Simulation summary

Crystal & Space group & System & Functional & Remark & Result & experiment \\
\hline
ordered Sn0.25Si0.75(1 0 0) & Pmn21 & H-terminated 4.0 Å slab & r2SCAN meta-GGA & - & distance between the film's outermost nuclei other than H 2.158 Å; shortest distance between two atoms other than H 2.339 Å & - \\
kesterite CZTS & - & Nb_Sn, 1 of 4 replaced & PW91 & doubtful: it includes the strain energy of another functional's geometry & substitution energy -0.57 eV & - \\
potassium & Im-3m & - & r2SCAN meta-GGA & doubtful & volume 76.4 Å³/atom & volume = 75.62 Å³/atom (diffraction) \\
ordered Mg0.125Cd0.125Zn0.75O & Cm & - & LAK & - & hole mass (harmonic mean over directions) 0.681 m_e & - \\
ordered GeTe0.25Se0.75 & R3m & - & SCAN & - & calculated band gap 0.39 eV & - \\
MnP-type NiSi & Pnma & (001) surface, 5.5 Å film & DFT (PBEsol) & - & surface energy 2.09 J/m2 & - \\
Ta3Mo & Fm-3m & - & EAM (force field) & - & shear modulus (Hill average) 76.62 GPa; Young's modulus (Hill average) 204.3 GPa; energy of mixing from Mo and Ta in the Im-3m structure -85.63 meV/atom; Poisson's ratio (Hill average) 0.333; longitudinal speed of sound in a polycrystal 4.466 km/s; transverse speed of sound in a polycrystal 2.234 km/s & - \\
fluorite-type lanthanum dihydride(1 1 1) & - & 9.7 Å thin film & WC & - & density of states within about 0.2 eV of the Fermi level 0.201 states/eV per atom & - \\
TiP2S6 & Fdd2 & neutral Ti vacancy, 36-atom cell, from the pure elements & DFT (PBEsol) & - & formation energy 6.42 eV & - \\
ordered BiSbSe1.5Te1.5(0 1 0) & Cm & 8.4 Å thin film & WC & - & electron affinity 4.14 eV & - \\
MgGe3O4 & P21/m & - & DFT (PBEsol) & - & mean electron effective mass 0.44 m_e & - \\
aluminum hydride(11-20) & R-3c & 9.0 Å thin film & DFT (PBE) & - & calculated smallest direct gap 2.310 eV & bulk AlH3 (R-3c): optical gap = 3.72 eV (powder, UV-vis diffuse reflectance absorption edge) \\
KLaHf2O6 & I-42m & (100) surface, 11.4 Å film & HSE06 hybrid DFT & - & electron affinity 1.59 eV & - \\
Al2AsBi(11-20) & R3m & 4.2 Å thin film & HSE06 hybrid DFT & - & ionization energy 5.45 eV & - \\
Ta6AuSb & Pm-3 & - & DFT (PBE) & doubtful: the cell and its end members may not have kept one structure & energy of mixing from Ta3Sb and Ta3Au in the Pm-3n structure 40.12 meV/atom & - \\
Mg3STe2 & P-3m1 & (11-20) surface, 8.0 Å film & HSE06 hybrid DFT & - & ionization energy 5.37 eV & - \\